Simulation summary

Zr3In (P63/mmc)
functional: rSCAN
volume: 22.4 Å³/atom
experimental value: Zr3In (Pm-3m): volume = 22.18 Å³/atom (diffraction)

CuAlCl4 (cuprous aluminum chloride) (I-4)
functional: DFT-LDA
volume: 21.6 Å³/atom
experimental value: CuAlCl4 (Pna21): volume = 25.06 Å³/atom (293 K, diffraction)

TaIrSi (F-43m)
functional: r²SCAN
volume: 17.3 Å³/atom
experimental value: TaIrSi (Pnma): volume = 14.64 Å³/atom (diffraction)

Nb5Pd (Cmmm), biaxially strained by +2% in the (010) plane
functional: r²SCAN
volume: 17.8 Å³/atom

TaMo2 (Cmcm)
functional: GGA-PBEsol
volume: 16.0 Å³/atom

CsKNaLuF6 (I-4)
functional: GGA-PBEsol
volume: 17.1 Å³/atom

Lu3N2 (R-3m)
functional: r²SCAN
volume: 16.5 Å³/atom

CaAg2SiS3Se (P1)
functional: optPBE-vdW
volume: 23.1 Å³/atom